As measured, unstrained TiN (Fm-3m) has a volume of 9.49 Å³/atom (diffraction). delta-TiN ((110) biaxial strain, ε = +1%) was studied in r2SCAN, where its atomic volume equals 10 Å^3/atom.

Within SevenNet-l3i5 (machine-learned potential), PrSmO3 in P2/m is found to have an atomic volume of 16 Å^3/atom.

In the lab, PtGe (Pnma) shows a volume of 16.14 Å³/atom (diffraction). PtGe in F-43m was studied in PBE, where its atomic volume equals 22 Å^3/atom.

When Al (Fm-3m) is measured, the volume is 16.41 Å³/atom (diffraction). dhcp Al in P63/mmc was studied in PBEsol, where its atomic volume equals 16 Å^3/atom.

Pb2Ge2Se3Te3 in Cm was studied in LDA, where its atomic volume equals 26 Å^3/atom.

In the lab, unstrained Li (P63/mmc) shows a volume of 21.34 Å³/atom (78 K, diffraction). hcp Li ((11-20) biaxial strain, ε = +2.4%) was studied in optB88-vdW, where its atomic volume equals 21 Å^3/atom.

Ba2RuSnO6 in P4/mmm ((001) biaxial strain, ε = -1%) was studied in PBEsol, where its atomic volume equals 13 Å^3/atom.

CuAlSiSe4 in I-4 was studied in PET-OMat-S (machine-learned potential), where its atomic volume equals 23 Å^3/atom.

In the lab, MgAu (Pm-3m) shows a volume of 17.31 Å³/atom (diffraction). B2 MgAu was studied in EAM (force field), where its atomic volume equals 19 Å^3/atom.

As measured, ErNiSb (F-43m) has a volume of 20.55 Å³/atom (diffraction). Within PBEsol, half-Heusler ErNiSb in F-43m is found to have an atomic volume of 20 Å^3/atom.

ScInYGaN4 in P2/m (uniaxial strain ∥ [100]: -1.6%) was studied in PET-MAD-S 1.6 (machine-learned potential), where its atomic volume equals 12 Å^3/atom.

HfZr4TiN6 in Cm (-2.4% biaxial strain in the (100) plane) was studied in MACE-MPA-0 (machine-learned potential), where its atomic volume equals 11 Å^3/atom.

InGaNAs in I212121 was studied in PBE+D3(BJ), where its atomic volume equals 19 Å^3/atom.

Experimentally, unstrained Sb2Se2Te (R3m) has a volume of 28.79 Å³/atom (diffraction). Within PBE+D3, Sb2Se2Te in R3m ((0001) biaxial strain, ε = +2%) is found to have an atomic volume of 29 Å^3/atom.

W2AlN in P63/mmc was studied in PET-OMat-S (machine-learned potential), where its atomic volume equals 13 Å^3/atom.

Within r2SCAN, Sc2LaAlO6 in R3 is found to have an atomic volume of 12 Å^3/atom.